Formula; Symmetry; Case; experiment; Method; Remark; Result
Hf2Zr3Ga; P4/mmm; -; -; DFT-PBEsol; -; "lowest zone-center optical phonon frequency (negative if imaginary) 57.85 cm^-1; phonon-limited basal-plane resistivity at 300 K 43.24 uOhm cm; ρc (phonon-limited, 300 K) 74.08 uOhm cm; λep 0.836; 300 K electron mean free path 2.380 nm"
Mg2SeTe; I-42d; at 3 GPa; -; DFT (LDA); -; calculated minimum direct energy gap 2.388 eV
AlGe; P-1; -; -; DFT-r2SCAN; -; formation energy 0.05 eV atom⁻¹
YMoB4; P6/mmm; -; YMoB4 (Pbam): volume = 10.51 Å³/atom (diffraction); SCAN; -; average volume per atom 10.0 Å3/atom
Ti2NiAg; P4/mmm; -; -; RPA@r2SCAN; -; formation energy -0.07 eV atom⁻¹
Ti3Ta3Al2C4; P-3m1; -; -; DFT-PBEsol; -; "lowest zone-center optical phonon frequency (negative if imaginary) 66.49 cm^-1; phonon-limited basal-plane resistivity at 300 K 33.75 uOhm cm; ρc (phonon-limited, 300 K) 166.8 uOhm cm; λep 0.642; 300 K electron mean free path 8.532 nm"
D03 Cu3Al; -; +1.5% uniaxial strain along [111]; -; DFT-HSE06; -; "density of states within about 0.2 eV of the Fermi energy 0.222 states/eV per atom; Fermi-surface average of vF 14.26 10⁵ m/s; E(ε) − E(0) 1.519 meV atom⁻¹; tension-positive uniaxial stress 3.016 GPa"
CsNa2Sb; Fm-3m; -; -; PET-OMat-S (machine-learned potential); -; "polycrystalline longitudinal sound velocity 2.599 km s⁻¹; aggregate shear-wave velocity VS 1.300 km s⁻¹; θD from elastic constants 134.3 K"
chalcostibite copper antimony disulfide; -; -2.4% uniaxial strain along [010]; unstrained CuSbS2 (Pnma): volume = 20.70 Å³/atom (diffraction); DFT-PBEsol; -; average volume per atom 19.8 Å3/atom
MnRu2Bi; Fm-3m; on the lattice of MnRu2Sb; -; DFT (LDA); -; net magnetic moment μ 1.01 μB/atom
In2Al2PSb3; R3m; -3% biaxial strain in the (0001) plane; -; DFT-r2SCAN; -; lowest zone-center optical phonon frequency (negative if imaginary) 28.14 cm^-1
ScZn3GaSe6; R3m; -; -; HSE06+D3(BJ); -; calculated minimum direct energy gap 0.568 eV
Hg4SnS4Te; R3m; -; -; TASK; -; density of states within about 0.2 eV of the Fermi energy 0.206 states/eV per atom
Ta2TiW5; Pmm2; -; -; DFT-r2SCAN; -; average volume per atom 16.7 Å3/atom
HfRhCo4; F-43m; on the lattice of NbRhCo4; -; MACE-MPA-0 (machine-learned potential); without LO-TO splitting; maximum zone-center phonon frequency (no LO-TO splitting) 289 cm^-1
Mg4ZnS3Se2; R3m; -; -; PET-OMAD-S (machine-learned potential); -; "shear modulus (VRH average) 17.43 GPa; Hill Young's modulus EH 47.25 GPa; C11 84.34 GPa; C12 42.76 GPa; C13 36.71 GPa; C33 89.80 GPa"
ZrV2CN2; Imm2; -; -; DFT-PBEsol; -; average volume per atom 9.8 Å3/atom
Ga4SnSb2Se; I-42m; -; -; DFT-r2SCAN; -; lowest zone-center optical phonon frequency (negative if imaginary) 57.38 cm^-1
HfPt; P4/nmm; -; -; DFT-PBEsol; -; "density of states within about 0.2 eV of the Fermi energy 0.851 states/eV per atom; Fermi-surface average of vF 3.707 10⁵ m/s"
Pd2Zn3; R-3m; -; -; PET-MAD-S 1.6 (machine-learned potential); -; "shear modulus (VRH average) 24.50 GPa; Hill Young's modulus EH 68.75 GPa; C11 208.9 GPa; C12 94.41 GPa; C13 71.08 GPa; C33 180.8 GPa"
Pd2CuZn; C2/m; -; -; DFT-r2SCAN; -; mean distance d_avg of the 12 nearest atoms from the Pd site 2.696 Å
HgZn3S2Se2; Pm; -; -; SOGGA; -; "aggregate shear-wave velocity VS 2.071 km s⁻¹; θD from elastic constants 246.9 K"
ScHf5; P-62m; -; -; PET-OMAD-S (machine-learned potential); -; formation energy -0.01 eV atom⁻¹
Ag5Sn; R32; +3.6% biaxial strain in the (10-10) plane, other dimensions held; -; DFT-r2SCAN; -; "mean distance to the closest neighbouring atom 2.950 Å; minimum first-shell distance around Ag 2.940 Å; distance from Ag to its farthest first-shell neighbor 3.057 Å"